DFT results

r2SCAN meta-GGA run on ordered Ta0.5Nb0.5O2 (I41/a, tetragonal) finished: compression modulus = 253 GPa
r2SCAN meta-GGA run on Dy2InTe (Cmcm, orthorhombic) finished: lowest energy change on exchanging the positions of two dissimilar atoms = 0.99 eV
r2SCAN+rVV10 run on InSiS3 (R-3, rhombohedral) finished: formation energy from the elements = -0.7 eV atom⁻¹
the study of a defect in DD-RSH-CAM (with r2SCAN's lattice and size correction) run on CuAu-ordered GaAs0.5P0.5, H interstitial finished: defect acceptor ionization energy E_A − E_V from DD-RSH-CAM = 1.14 eV, DD-RSH-CAM energy separation between the deepest defect level and the nearer of the VBM and CBM = 0.77 eV, depth of the hydrogen interstitial donor level below the conduction band edge, from DD-RSH-CAM = 0.77 eV, formation energy of interstitial H⁺ with the Fermi level at the valence band maximum (DD-RSH-CAM, H2 gas reference) = 1.14 eV
r2SCAN+U run on pyrophanite (MnTiO3), (10-14) surface plane finished: γ_surf = 1.0 J/m2
r2SCAN+rVV10 run on AgTaF6 (Fm-3m, cubic) finished: cell volume per atom = 20 A^3/atom; vs experiment: AgTaF6 (P42/mcm): volume 14.98 Å³/atom (diffraction)
r2SCANh run on Cu2MgSiSe3S (Cm) finished: formation energy from the elements = -0.7 eV atom⁻¹
r2SCAN+rVV10 run on Bi2S3 (R-3m, rhombohedral) finished: formation energy from the elements = -0.4 eV atom⁻¹; vs experiment: Bi2S3 (orthorhombic, Pnma): formation enthalpy -143.1 kJ/mol (298 K)
HSE06 hybrid DFT run on olivine Mg2GeO4 finished: calculated band gap = 5.5 eV; vs experiment: Mg2GeO4 (spinel, Fd-3m): optical gap 5.1 eV (film, spectroscopic ellipsometry)
r2SCAN meta-GGA run on CoPd15Se32 (P-1, triclinic) finished: modulus of elasticity in shear = 32 GPa, E = 80 GPa
G0W0 with spin-orbit coupling run on ZnInGaTe4 (I-4) finished: calculated band gap = 1.8 eV
r2SCAN+U run on Ruddlesden-Popper Sr3Cr2O7 (I4/mmm, tetragonal) finished: cell volume per atom = 12 A^3/atom
the study of a defect (r2SCAN, against HSE06's band edges) run on Cu2O (Pn-3m, cubic), C substituting for O finished: energy of formation of the defect with the Fermi energy at the gap centre, in the growth limit that favours it = 4.39 eV
r2SCAN meta-GGA run on SrCr10O15 (Cmce, orthorhombic) finished: formation energy from the elements = -2.4 eV atom⁻¹
r2SCAN meta-GGA run on In5Se (C2/m, monoclinic), (111) surface plane finished: γ_surf = 0.3 J/m2
HSE06 hybrid DFT run on monoclinic LiVO3 finished: calculated smallest valence-to-conduction band separation at the same k-point = 4.77 eV; vs experiment: band gap 3.1 eV (powder, 295 K, diffuse reflectance)